Computed values

MS2 predicts that La2S3 in No. 62 has a cell length a of 7.578 Å, a b-axis lattice constant of 4.144 Å and a cell length c of 15.829 Å. When it is measured, a = 7.66, b = 4.22, c = 15.95 Å (diffraction, on the paper's own axes).
PBE+D3 predicts that ZrGeTe4 in No. 36 has a cell length a of 3.965 Å, a b-axis lattice constant of 15.691 Å and a cell length c of 10.928 Å. As measured, it has a = 3.986, b = 15.95, c = 11.021 Å (orthorhombic layered, single crystal XRD, on the paper's own axes).
PBE predicts that cubic Laves phase GdFe2 has a cell length a of 7.312 Å. As measured, GdFe2 (Fd-3m) has a = 7.39 Å (MgCu2 type (C15), X-ray diffraction).
vdW-DF2 predicts that BaCuSeF in No. 129 has a cell length a of 4.393 Å and a cell length c of 9.381 Å. Experimentally, BaCuSeF (P4/nmm) has a = 4.239, c = 9.122 Å.